Within DFT-PBE, hexagonal trisodium orthoborate [P63/m] is found to have a net magnetic moment μ of 0.00 μ_B/atom.
monoclinic dichromium pentafluoride [C2/c] was studied in DFT-r2SCAN, where its density equals 3.70 g/cc, its decomposition energy ΔEd (compound minus competing phases) equals 28 meV per atom and its cohesive energy of the solid equals 4.55 eV per atom.
tetragonal iridium palladium phosphide Ir3PdP [I4/mmm] was studied in DFT-r2SCAN, where its volume equals 14.6 Å^3/atom.
Within DFT-PBE, orthorhombic dysprosium copper germanide Dy3Cu4Ge4 [Immm] (remark: 4f moments left out) is found to have a net magnetic moment μ of 0.00 μ_B/atom.
rhombohedral EuBeBF7 [R3m] was studied in DFT-r2SCAN (remark: the magnetic order is undecided), where its largest atom-resolved magnetic moment equals 6.84 μ_B, its μ_0M_s equals 0.65 T and its E(lowest non-FM order) − E(FM) equals 0.0 meV per magnetic atom.
Within DFT-r2SCAN, tetragonal zinc nickel oxide ZnNiO2 [I41/amd] is found to have a calculated band gap of 2.10 eV.
Within r²SCAN+U, rhombohedral Mn3GeO6 [R3] is found to have a formation energy per atom of -1.99 eV per atom.
monoclinic GeTe2O6 [P21/c] was studied in DFT-HSE06, where its volume equals 15.5 Å^3/atom. Experiment gives GeTe2O6 (P21/c) a volume of 14.81 Å³/atom (293 K, diffraction).